WC predicts that a V_Rb^{×} center in rubidium scandium indium chloride Rb2ScInCl6 (R-3) (30-atom cell) has a total spin moment per cell of 0.998 μB and a largest atomic spin magnetic moment of 0.404 μB.
r²SCAN gives ordered MnSi0.75Ge0.25 (R3) (remark: doubtful) an energy of mixing ΔE_mix (reference states: MnSi and MnGe, both in space group P213) of 19.72 meV per atom.
HSE gives an Al_P^{×} center in ordered Ga0.4Al0.6P0.2As0.8 (R3m) (70-atom cell) a calculated widest band gap in the vicinity of the Fermi level of 0.770 eV and a calculated occupied-unoccupied gap of 0.692 eV.
HSE predicts that a (10-11) slab of strontium osmium oxide SrOs2O6 (P-31m) (6.8 Å film) has a calculated minimum direct band gap of 0.673 eV.
HSE predicts that a (11-20) slab of RuCoNi2 intermetallic (R-3m) (6.3 Å film) (remark: doubtful: it includes the strain energy of another functional's geometry) has a surface energy of 1.55 J m-2.
GGA-PBEsol gives ZrPbO4 (I41md) a Debye temperature derived from elastic moduli of 420.1 K.
HSE predicts that the (100) surface of AuSn (Pnma) (8.7 Å film) (remark: doubtful: it includes the strain energy of another functional's geometry) has a surface energy of 0.62 J m-2.
GGA-PBEsol predicts that P substituting for N (site 1 of 2) in HfNb4MoN6 (R3) (1 in 24) has an energy of substitution of 3.58 eV.
r²SCAN gives a (110) slab of ZrGe (zirconium monogermanide) (Pnma) (3.4 Å film) a workfunction of 3.72 eV.
HSE predicts that Zn3Hg3SeTe5 (Pm) has a calculated widest band gap in the vicinity of the Fermi level of 0.677 eV and a calculated occupied-unoccupied gap of 0.677 eV.
r²SCAN+D3(BJ)-ATM predicts that a V_Pt^{×} center (site 1 of 4) in Ti2Pt9Zn intermetallic (P4/mmm) (24-atom cell) has a DOS within ~0.4 eV of EF of 0.530 states/eV per atom.
As measured, undoped AgAlS2 (I-42d) has a band gap of 3.13 eV (single crystal, room-temperature gap). rSCAN predicts that a Bi_Ag center in AgAlS2 (silver aluminium sulfide) (P3m1) (1 in 9) has a calculated widest band gap in the vicinity of the Fermi level of 0.683 eV and a calculated occupied-unoccupied gap of 0.310 eV.
DD-r²SCANH predicts that N substituting for O (site 3 of 4) in SrB4O7 (Pmn21) (1 in 28) has a calculated occupied-unoccupied gap of 5.350 eV, a total spin moment per cell of 1 μB and a largest atomic spin magnetic moment of 0.532 μB.
HSE predicts that a V_S^{×} center (next to 1 Hf and 2 Zr) in a sheet of Zr2HfS3Se3 (27-atom cell) has an EA of 4.68 eV.
GGA-PBEsol predicts that a neutral Zn vacancy (site 2 of 3) in MgZn3O4 (Cc) (32-atom cell) has a total spin moment per cell of 1.911 μB and a largest atomic spin magnetic moment of 0.333 μB.
r²SCAN+D3(BJ) gives a Ca_i^{×} center in CaAg8Zn4 intermetallic (C2/m) (26-atom cell, from the pure elements) (remark: doubtful: the cell, or its vacuum, may be too small for this result) a ΔEf of 2.12 eV.